Calculated properties

AgAlS2 (silver thioaluminate) (space group P3m1)
functional: DFT-HSE06
calculated band gap E_g: 2.85 eV
expt.: AgAlS2 (I-42d): band gap 3.19 eV (single crystal, 300 K, thermoreflectance)

SrSiS3 (space group C2/m)
functional: DFT-r2SCAN
calculated band gap E_g: 3.04 eV

Rb2CaV2O7 (space group P21/c)
functional: DFT-HSE06
calculated band gap E_g: 5.15 eV

SrPdSnGe2 (space group I4mm)
functional: DFT-HSE06
calculated band gap E_g: 0.00 eV